- Cr3B4 (Immm): BLYP cell volume per atom 8.2 Å^3/atom [experiment: volume = 8.20 Å³/atom (diffraction)]
- MgCu2 (Fd-3m): PBE0 cell volume per atom 14.7 Å^3/atom [experiment: volume = 14.42 Å³/atom (diffraction)]
- rhombohedral SbI3: SCAN cell volume per atom 43.4 Å^3/atom [experiment: volume = 42.20 Å³/atom (diffraction)]
- monoclinic S3 Sn1 Tl2 (#12): PBE+D3 (remark: D3 may have made this false) cell volume per atom 28.1 Å^3/atom [experiment: volume = 27.15 Å³/atom (diffraction)]
- TmIn3 (Pm-3m): DFT-PBE cell volume per atom 24.7 Å^3/atom [experiment: volume = 23.53 Å³/atom (diffraction)]
- AlB2-type HoB2: DFT-r2SCAN cell volume per atom 11.9 Å^3/atom [experiment: volume = 11.85 Å³/atom (diffraction)]
- MgCu2-type ZrZn2: DFT-PBEsol cell volume per atom 16.1 Å^3/atom [experiment: volume = 16.86 Å³/atom (diffraction)]
- orthorhombic H2 O2 Sr1 (#62): DFT (LDA) cell volume per atom 10.6 Å^3/atom
- OsO4 (C2/c): LAK cell volume per atom 15.0 Å^3/atom [experiment: OsO4 (C2): volume = 16.43 Å³/atom (diffraction)]
- BiPS4 (Ibca): AM05 cell volume per atom 24.1 Å^3/atom [experiment: volume = 24.13 Å³/atom (diffraction)]
- B2 LuIr: MS2 cell volume per atom 18.3 Å^3/atom [experiment: volume = 18.46 Å³/atom (diffraction)]
- cubic Fe5 O12 Y3 (#230): r2SCAN+D3 cell volume per atom 11.7 Å^3/atom [experiment: volume = 11.85 Å³/atom (diffraction)]
- Cu2Sb (P4/nmm): DFT-r2SCAN cell volume per atom 16.2 Å^3/atom [experiment: volume = 16.28 Å³/atom (diffraction)]
- monoclinic Ge1 P4 Rb4 S12 (#15): B3LYP cell volume per atom 32.8 Å^3/atom [experiment: volume = 27.35 Å³/atom (293 K, diffraction)]
- CoP2 (P21/c): r2SCAN+rVV10 cell volume per atom 12.8 Å^3/atom
- B33 HfPt (#63): HSE06+D3 cell volume per atom 17.9 Å^3/atom [experiment: HfPt (Pm-3m): volume = 16.85 Å³/atom (diffraction)]
- CsCl-type YMg: DFT-PBE cell volume per atom 27.5 Å^3/atom [experiment: volume = 27.65 Å³/atom (diffraction)]
- A15 Nb3Au: HSEsol cell volume per atom 17.3 Å^3/atom [experiment: volume = 17.73 Å³/atom (diffraction)]
- tetragonal TlSe (#140): B3LYP cell volume per atom 32.8 Å^3/atom [experiment: volume = 28.02 Å³/atom (diffraction)]
- D024 TiPd3: rev-vdW-DF2 cell volume per atom 14.8 Å^3/atom [experiment: TiPd3 (Pm-3m): volume = 13.94 Å³/atom (diffraction)]
- hexagonal B1 In2 O12 P3 (#176): DFT-r2SCAN cell volume per atom 12.7 Å^3/atom [experiment: volume = 12.42 Å³/atom (293 K, diffraction)]
- tetragonal Au2 Ho1 (#139): MS2 cell volume per atom 19.9 Å^3/atom [experiment: volume = 20.15 Å³/atom (diffraction)]
- InI (Cmcm): rVV10 cell volume per atom 38.4 Å^3/atom [experiment: volume = 37.35 Å³/atom (diffraction)]
- monoclinic O3 Pb1 Si1 (#13): PBE+D3 cell volume per atom 15.0 Å^3/atom [experiment: volume = 14.93 Å³/atom (diffraction)]
- monoclinic Cr5 Se8 Tl1 (#12): RPBE cell volume per atom 22.8 Å^3/atom [experiment: volume = 20.76 Å³/atom (diffraction)]
- ferroelectric Sn2P2S6: r2SCAN+D4 cell volume per atom 23.8 Å^3/atom [experiment: volume = 22.86 Å³/atom (diffraction)]
- orthorhombic As1 Zn1 (#61): PBE0 cell volume per atom 19.6 Å^3/atom [experiment: volume = 19.46 Å³/atom (100 K, diffraction)]
- hexagonal As1 Cs3 (#185): r2SCAN+D3 cell volume per atom 46.2 Å^3/atom [experiment: volume = 46.77 Å³/atom (293 K, diffraction)]
- TlCuSe2 (I-42d): BLYP cell volume per atom 28.8 Å^3/atom [experiment: volume = 24.81 Å³/atom (diffraction)]
- Bi6Cu3S10I (Pnma): PBE0 cell volume per atom 24.2 Å^3/atom [experiment: volume = 23.98 Å³/atom (296 K, diffraction)]
- tetragonal C2 Ca1 (#139): PET-OMat (a learned potential that was trained on PBE), at its own relaxed structure and not DFT's cell volume per atom 16.1 Å^3/atom [experiment: C2 Ca1 (P-1): volume = 16.32 Å³/atom (diffraction)]
- tetragonal Au2 Sc1 (#139): r2SCAN+rVV10 cell volume per atom 18.1 Å^3/atom